PBE run on cubic Sb2CuSn [Fm-3m] (remark: doubtful: it includes the strain energy of another functional's geometry) finished: energy of formation = 0.3 eV per atom
PBEsol run on Ti2CSn MAX phase [P63/mmc], +1.6% biaxial strain in the (0001) plane finished: density of states within about 0.2 eV of the Fermi level = 0.461 states/eV per atom, energy relative to the unstrained cell = 7.475 meV/atom, mean in-plane stress, positive in tension = 4.962 GPa
LDA run on Zr3CN [R-3] finished: theoretical band gap = 0.0 eV
LDA run on orthorhombic GeF2 [Pnma], +1.5% biaxial strain in the (001) plane, other dimensions held finished: mean electron mass = 1.04 electron masses
r2SCAN+rVV10 run on hexagonal ThV2H2 [P6/mmm] finished: volume = 13 Å³ per atom
PBEsol run on cubic NbCo [Pm-3m], +1% uniaxial strain along [111], other dimensions held finished: mean distance to the nearest neighbour = 2.631 Å, shortest distance from Nb to its first shell of neighbours = 2.631 Å, longest distance from Nb to its first shell of neighbours = 2.654 Å
PBEsol run on hexagonal ScBN2 [P-6m2] finished: volume = 10 Å³ per atom
PBE run on trigonal SnHf3O8 [P3m1], +1.6% biaxial strain in the (0001) plane, other dimensions held finished: theoretical band gap = 3.8 eV
PBE+D3(BJ) run on trigonal Se [P3121], +2.4% shear strain between [0001] and [11-20] finished: energy relative to the unstrained cell = 1.686 meV/atom, shear stress = 0.904 GPa
r2SCAN run on fcc Pd finished: volume = 15 Å³ per atom [lab value: volume 14.71 Å³/atom (diffraction)]
PBE run on orthorhombic Ru3NiGeSi2 [Pnma] finished: net moment = 0.0 μB per atom
PBE run on hexagonal MgZn2O3 [P63mc] finished: energy of formation = -1.8 eV per atom
LDA run on MgZn4S4Se [R3m] finished: hole mass (harmonic mean over directions) = 0.392 m_e
SevenNet-0 (machine-learned potential) run on TiO2-II finished: volume = 11 Å³ per atom [lab value: TiO2 (P42/mnm): volume 10.38 Å³/atom (diffraction)]
r2SCAN+rVV10 run on tetragonal IrNi2Si6 [I4/mmm] finished: density of states within about 0.2 eV of the Fermi level = 0.150 states/eV per atom
LDA run on trigonal Ga4Se3S [P3m1], -4.5% biaxial strain in the (0001) plane finished: mean electron mass = 0.45 electron masses
PBEsol run on tetragonal Sr2ZrTiO6 [I4/m] finished: theoretical smallest direct gap = 2.768 eV
SevenNet-0 (machine-learned potential) run on HfTi2Nb2N5 [R3m] finished: volume = 11 Å³ per atom
PBEsol run on rhombohedral MnCdTe2 [R3m], on the lattice of MnHgTe2 finished: mean distance to the nearest neighbour = 2.721 Å, mean distance from the Cd site to its 4 nearest neighbours = 2.804 Å
r2SCAN run on orthorhombic Al5P4As [Imm2], -3% uniaxial strain along [100] finished: mean electron mass = 0.33 electron masses
r2SCAN+D3(BJ)-ATM run on rhombohedral Cs4BiTaCl12 [R-3m], +0.5% biaxial strain in the (0001) plane finished: theoretical smallest direct gap = 1.098 eV
PBE+D3(BJ) run on Ga4Te2SeS [Pm] finished: mean distance to the nearest neighbour = 2.474 Å, lattice constant a = 6.692 Å, lattice constant b = 3.902 Å, lattice constant c = 8.492 Å, β of the conventional cell = 107.3 °, mean distance from the Ga site to its 4 nearest neighbours = 2.522 Å
HSE06 run on cubic Sr4SeS3 [Pm-3m] finished: theoretical smallest direct gap = 3.288 eV
PBEsol run on Ni2GeSi [Pmn21] finished: volume = 12 Å³ per atom
PBEsol run on trigonal C2Si [P3m1] finished: volume = 9 Å³ per atom
PET-OMAD-S+D3(BJ) (machine-learned potential) run on trigonal AlBNP [P3m1], at 5 GPa finished: shear modulus (Hill average) = 100.9 GPa, Young's modulus (Hill average) = 257.7 GPa, elastic constant C11 = 362.7 GPa, elastic constant C12 = 113.5 GPa, elastic constant C13 = 87.24 GPa, elastic constant C33 = 432.7 GPa
PET-OMat-S (machine-learned potential) run on tetragonal Ru5Cu2Al7 [P4/mmm] finished: shear modulus (Hill average) = 91.08 GPa, Young's modulus (Hill average) = 231.3 GPa, elastic constant C11 = 261.0 GPa, elastic constant C12 = 128.0 GPa, elastic constant C13 = 114.9 GPa, elastic constant C33 = 268.0 GPa
PBE run on trigonal WMoN2 [P3m1] (remark: doubtful: it includes the strain energy of another functional's geometry) finished: energy relative to the P-6m2 order with 12% unlike pairs = -1.522 meV/atom
SevenNet-l3i5 (machine-learned potential) run on B31 NiSi, at 3 GPa finished: volume = 12 Å³ per atom [lab value: NiSi (Pnma) at ambient pressure: volume 12.15 Å³/atom (diffraction)]
PBEsol run on HfAgGe [I4/mmm] finished: energy of formation = -0.4 eV per atom
PBE run on orthorhombic Sc2PbZrO6 [Pmn21], +4.5% uniaxial strain along [100] finished: lattice constant a = 8.344 Å, lattice constant b = 5.774 Å, lattice constant c = 5.441 Å, density = 6.136 g/cm³, mean distance to the nearest neighbour = 2.127 Å, shortest distance from O to its first shell of neighbours = 2.049 Å
r2SCAN run on monoclinic TiNbMo2 [C2/m], +3% shear strain between [001] and [010] finished: theoretical band gap = 0.0 eV